Crystal; Space group; Case; Method; Remark; Result; observed
TiSnS2Se2; Cm; -2.4% uniaxial strain along [100]; PET-OMat-S (machine-learned potential); -; "elastic strain energy 2.190 meV/atom; stress along the uniaxial loading direction (positive for tension) -1.218 GPa"; -
MnCdO2; R-3m, No. 166; -2.4% (0001) biaxial strain; PBE; -; "a-axis lattice constant 3.186 angstrom; unit cell dimension c 16.47 angstrom; ρ_calc 6.862 g/cc; mean nearest-neighbour distance 2.254 angstrom; min. Mn–1NN distance 2.210 angstrom; longest Mn bond length in the first coordination shell 2.210 angstrom"; -
CuAu-ordered GaP0.5As0.5; P-4m2, No. 115; -; PET-OMAD-S (machine-learned potential); -; average volume per atom 21.4 Å³/atom; -
PbCdMg2; Pmm2, No. 25; -3% (100) biaxial strain; MACE-MPA-0 (machine-learned potential); -; "elastic strain energy 3.578 meV/atom; mean biaxial stress (tension positive) -0.569 GPa"; -
GaAuMg; P-62m, No. 189; ε_biax = +2% in the (11-20) plane, all other strains zero; PBEsol; -; calculated band-gap energy 0.00 eV; -
HfZrNbN3; P3m1; +4.5% uniaxial strain along [0001]; PW91; -; average volume per atom 11.8 Å³/atom; -
HfNbC2; Fmmm; -; PET-OMat-S (machine-learned potential); -; bulk modulus K 257 GPa; -
MgGeO2; Pm, No. 6; with the lattice vectors of MgSnO2; rev-vdW-DF2; -; calculated band-gap energy 1.95 eV; -
WO3; Pm-3m; +3% biaxial strain in the (001) plane; PBEsol; -; "ρ_calc 6.597 g/cc; mean nearest-neighbour distance 1.929 angstrom; min. O–1NN distance 1.897 angstrom; longest O bond length in the first coordination shell 1.961 angstrom; (001) out-of-plane strain -0.393 %"; unstrained WO3 (α): density 7.29 g/cm³ (theoretical (fully dense) density)
SnSc2BaO6; R32, No. 155; P = 12 GPa; PBEsol; -; "a-axis lattice constant 5.563 angstrom; unit cell dimension c 13.70 angstrom; ρ_calc 5.998 g/cc; mean nearest-neighbour distance 2.025 angstrom; min. O–1NN distance 1.973 angstrom; longest O bond length in the first coordination shell 2.149 angstrom"; -
MgCd2Te3; I-4m2; -; MACE-MPA-0 (machine-learned potential); -; enthalpy of formation -0.62 eV per atom; -
SiO2; I41/amd; +3% biaxial strain in the (100) plane; PBEsol; -; calculated band-gap energy 5.45 eV; unstrained SiO2 (phase not stated): band gap 9.0 eV (indirect)
HfTi2V2N5; R3m; -0.8% biaxial strain in the (0001) plane; PBE; -; "DOS within ~0.2 eV of EF 0.565 states/eV per atom; elastic strain energy 1.792 meV/atom; mean biaxial stress (tension positive) -3.926 GPa"; -
B2 PdMg; -; -; PBEsol; -; "ρ_calc 6.994 g/cc; mean nearest-neighbour distance 2.722 angstrom; a-axis lattice constant 3.143 angstrom; ⟨d⟩ from the Mg site to its 8 NNs 2.722 angstrom"; a = 3.17 Å (B2)
Cr2O3; R-3c; -; HSE06; -; calculated band-gap energy 4.48 eV; band gap 3.4 eV
Mg3FeTe4; P-4m2; +3.6% biaxial strain in the (110) plane; LDA; doubtful; DOS within ~0.4 eV of EF 0.416 states/eV per atom; -
AlTh; Cmcm, No. 63; +3.6% uniaxial deformation along [100], cell otherwise fixed; PBEsol; without LO-TO splitting; highest Γ-point phonon frequency 334 cm-1; -
ruthenium tetraoxide; C2/c, No. 15; uniaxially strained by -1.6% along [001]; rev-vdW-DF2; -; average volume per atom 15.2 Å³/atom; -
CuInO2; P4mm; -; PBEsol; -; "DOS within ~0.2 eV of EF 0.299 states/eV per atom; avg. Fermi velocity vF 5.670 10⁵ m/s"; -
CdI2-type stannic selenide; -; -; PBE+D3(BJ); doubtful; average volume per atom 25.5 Å³/atom; volume 25.74 Å³/atom (diffraction)
SnZrSrPbO6; P4/mmm, No. 123; -; PBEsol; -; directional harmonic mean hole mass ⟨1/mh*⟩⁻¹ 1.473 m₀; -
ordered Zr0.5Ti0.5Si; Pmn2_1, No. 31; uniaxially strained by +3% along [100]; PBE; -; "a-axis lattice constant 3.839 angstrom; b lattice parameter 6.686 angstrom; unit cell dimension c 5.164 angstrom; ρ_calc 4.893 g/cc; mean nearest-neighbour distance 2.570 angstrom; min. Ti–1NN distance 2.615 angstrom"; -
Al8In2P5Sb5; Cm, No. 8; uniaxially strained by +4.5% along [010]; mBJ; -; directional harmonic mean hole mass ⟨1/mh*⟩⁻¹ 0.414 m₀; -
Mo4InSe8; F-43m; +1.5% uniaxial strain along [110]; PBEsol; -; average volume per atom 20.9 Å³/atom; -
cubic barium zirconium oxide; -; uniaxially strained by +1.5% along [001]; PBE; -; me* 0.50 m₀; -
Pt2Ge3; Pnma, No. 62; uniaxially strained by +1.6% along [001]; PET-OMAD-S (machine-learned potential); -; average volume per atom 17.3 Å³/atom; -
NiCoRuSi6; Imm2, No. 44; -; MS2; -; DOS within ~0.2 eV of EF 0.314 states/eV per atom; -
Mo2NbTi; Imm2, No. 44; -; RPBE; -; average volume per atom 16.8 Å³/atom; -
anhydrous lithium hydroxide; P4/nmm, No. 129; uniaxially strained by -1.6% along [110]; PBEsol+D3(BJ)-ATM; without LO-TO splitting; highest Γ-point phonon frequency 3735 cm-1; unstrained LiOH (P4/nmm): highest zone-centre phonon 3678 cm⁻¹ (powder, infrared absorption)
SnZrHfO6; P3m1, No. 156; -; MACE-MPA-0 (machine-learned potential); -; average volume per atom 11.2 Å³/atom; -
tungsten(VI) sulfide; Pm-3m, No. 221; -; PBEsol; -; enthalpy of formation -0.02 eV per atom; -
PtNi4Cu5; P4/mmm; -; rev-vdW-DF2; -; magnetic moment per atom 0.12 μB/atom; -